DFT results

CdSiP2 (I-42d), Ti substituting for Cd, 1 in 10 by HSE => calculated largest spacing between adjacent energy levels near the Fermi level 1.363 eV, calculated electronic gap between occupied and empty levels 1.363 eV, total magnetization of the cell 2 μ_B, largest on-site spin moment 1.446 μ_B [experiment: undoped CdSiP2 (chalcopyrite, I-42d): band gap = 2.2 eV (0 K)]
monoclinic SnGe2Si5 (Pm), substitutional Ga impurity at the Ge site (next to 3 Si and 1 Sn), 1-in-8 replacement by GAM => calculated largest spacing between adjacent energy levels near the Fermi level 0.267 eV, calculated electronic gap between occupied and empty levels 0.000 eV
rhombohedral KNbO3 (R3m), substitutional Zr impurity at the K site, 1-in-7 replacement by HSE => calculated largest spacing between adjacent energy levels near the Fermi level 3.401 eV, calculated electronic gap between occupied and empty levels 0.000 eV
orthorhombic Sc3AlN4 (Pmmm) by revPBE0 => calculated largest spacing between adjacent energy levels near the Fermi level 2.025 eV, calculated electronic gap between occupied and empty levels 2.025 eV
orthorhombic SrO2 (Cmcm), substitutional Na impurity at the Sr site, 1-in-16 replacement by r²SCAN => calculated largest spacing between adjacent energy levels near the Fermi level 2.864 eV, calculated electronic gap between occupied and empty levels 0.020 eV
monoclinic As2SSe2 (C2/m), substitutional Te impurity at the Se site (3-fold site), 1-in-12 replacement by GW (G0W0@r2SCAN) => calculated largest spacing between adjacent energy levels near the Fermi level 1.015 eV, calculated electronic gap between occupied and empty levels 1.015 eV [experiment: undoped As2SSe2 (amorphous): optical gap = 1.62 eV (298 K, photon energy where absorption coefficient is about 8 cm-1, optical transmission)]
tetragonal Fr2LuAgBr6 (I4/mmm), substitutional Cl impurity at the Br site, 1-in-18 replacement by DD-r2SCANH => calculated largest spacing between adjacent energy levels near the Fermi level 5.777 eV, calculated electronic gap between occupied and empty levels 5.777 eV
orthorhombic Pb2SeTe (Pmm2), substitutional S impurity at the Se site, 1-in-8 replacement by mBJ => calculated largest spacing between adjacent energy levels near the Fermi level 0.965 eV, calculated electronic gap between occupied and empty levels 0.965 eV [experiment: undoped PbSe0.5Te0.5 (alloy, Fm-3m): band gap = 0.3 eV (300 K, optical gap)]
Rb2Cu2TiS4 (P42/mcm) by HISS => calculated largest spacing between adjacent energy levels near the Fermi level 2.949 eV, calculated electronic gap between occupied and empty levels 2.949 eV [experiment: band gap = 2.19 eV (optical absorption)]
trigonal Rb3K3Pd3SiC5 (P3), long dopant–dopant distance by r2SCAN+rVV10 => calculated largest spacing between adjacent energy levels near the Fermi level 1.029 eV, calculated electronic gap between occupied and empty levels 1.029 eV
tetragonal PbTiO3 (P4mm), Pt substituting for Ti, 1 in 6 by HSE => calculated largest spacing between adjacent energy levels near the Fermi level 3.297 eV, calculated electronic gap between occupied and empty levels 3.297 eV
double perovskite MgLa2GeO6, substitutional Na impurity at the La site, 1-in-8 replacement by r²SCAN => calculated largest spacing between adjacent energy levels near the Fermi level 5.139 eV, calculated electronic gap between occupied and empty levels 0.000 eV
rhombohedral Ba4N2FBr (R-3m) by GW (G0W0@r2SCAN) => calculated largest spacing between adjacent energy levels near the Fermi level 1.832 eV, calculated electronic gap between occupied and empty levels 1.832 eV
rhombohedral Ga7AlAs7Sb (R3m) by M06-SX => calculated largest spacing between adjacent energy levels near the Fermi level 0.644 eV, calculated electronic gap between occupied and empty levels 0.644 eV
monoclinic HgZn2Te3 (Cm) by HSE => calculated largest spacing between adjacent energy levels near the Fermi level 1.384 eV, calculated electronic gap between occupied and empty levels 1.384 eV
PbFCl-type ZrOS, neutral Zr-site vacancy, calculated in a cell of 24 atoms by GGA-PBEsol (remark: doubtful: the moment doesn't fit the electron count, so bands are partly filled on this k-mesh) => calculated largest spacing between adjacent energy levels near the Fermi level 1.232 eV, calculated electronic gap between occupied and empty levels 0.000 eV
monoclinic Ga5Al2P5As2 (Cm) by GGA-PBEsol => calculated largest spacing between adjacent energy levels near the Fermi level 1.331 eV, calculated electronic gap between occupied and empty levels 1.331 eV
ScAu3O6 (P-1) by GAM => calculated largest spacing between adjacent energy levels near the Fermi level 0.944 eV, calculated electronic gap between occupied and empty levels 0.944 eV
Mg2Cd2Se3Te (Cm) by HSE => calculated largest spacing between adjacent energy levels near the Fermi level 1.931 eV, calculated electronic gap between occupied and empty levels 1.931 eV
InAl2P3 (Cc), As substituting for P (site 3 of 3), 1 in 24 by HSE (remark: doubtful: the cell isn't fully relaxed) => calculated largest spacing between adjacent energy levels near the Fermi level 2.287 eV, calculated electronic gap between occupied and empty levels 2.287 eV
Cs4Fe4TeI15 (P1) by HSE (remark: not the ground state) => calculated largest spacing between adjacent energy levels near the Fermi level 0.932 eV, calculated electronic gap between occupied and empty levels 0.932 eV, largest on-site spin moment 3.899 μ_B
AgCuZnSnSe4 (I-4), Bi substituting for Sn, 1 in 4 by HSE => calculated largest spacing between adjacent energy levels near the Fermi level 0.330 eV, calculated electronic gap between occupied and empty levels 0.000 eV [experiment: AgCuZnSnSe4 (alloy, I-4): band gap = 1.12 eV (film)]
BaWO4 (C2/c), Pd substituting for W, 1 in 4 by RS-DDH (remark: doubtful) => calculated largest spacing between adjacent energy levels near the Fermi level 3.727 eV
Sr2ZnSi2O7 (P-421m), B substituting for Si, 1 in 8 by HSE => calculated largest spacing between adjacent energy levels near the Fermi level 3.457 eV, calculated electronic gap between occupied and empty levels 2.315 eV, total magnetization of the cell 1 μ_B, largest on-site spin moment 0.599 μ_B